* Mg5(CO3)4(OH)2·4H2O in P2_1/c: r²SCAN+rVV10 average volume per atom 9.1 A^3/atom [measured: volume 9.33 Å³/atom (diffraction)]
* V5Zn in Cmmm: r2SCAN average volume per atom 13.3 A^3/atom
* BaCo2Ga5 in Immm: r2SCAN average volume per atom 18.6 A^3/atom
* SrFePuO5 in C2/c: r²SCAN+U average volume per atom 15.3 A^3/atom
* CsRb4KBi2 in P-6m2: r²SCAN+rVV10 average volume per atom 50.6 A^3/atom
* Tl3VSb3Se8 in R-3m: r²SCAN+rVV10 average volume per atom 28.1 A^3/atom
* SiSF2 in Pnna: r²SCAN+rVV10 average volume per atom 18.3 A^3/atom
* V2Ni9Sb in P4/mmm: r2SCAN average volume per atom 11.5 A^3/atom
* KLi2AsBr6 in R-3: r²SCAN+rVV10 average volume per atom 29.8 A^3/atom
* Au5In2 in C2/c: r2SCAN average volume per atom 18.8 A^3/atom
* Ba4Mg6F19 in I23: r2SCAN average volume per atom 14.6 A^3/atom
* LiMn(AsO4)(CO3) in P2_1: r²SCAN+U average volume per atom 12.7 A^3/atom
* Ag2Ir2O7 in Fd-3m: r2SCAN average volume per atom 11.6 A^3/atom
* Ba8Ag3Au in R-3m: r²SCAN+rVV10 average volume per atom 49.4 A^3/atom
* Li2Sn3(P2O7)2 in P-1: r2SCAN average volume per atom 14.0 A^3/atom
* Mg3PtAg2 in P4/mmm: r2SCAN average volume per atom 17.2 A^3/atom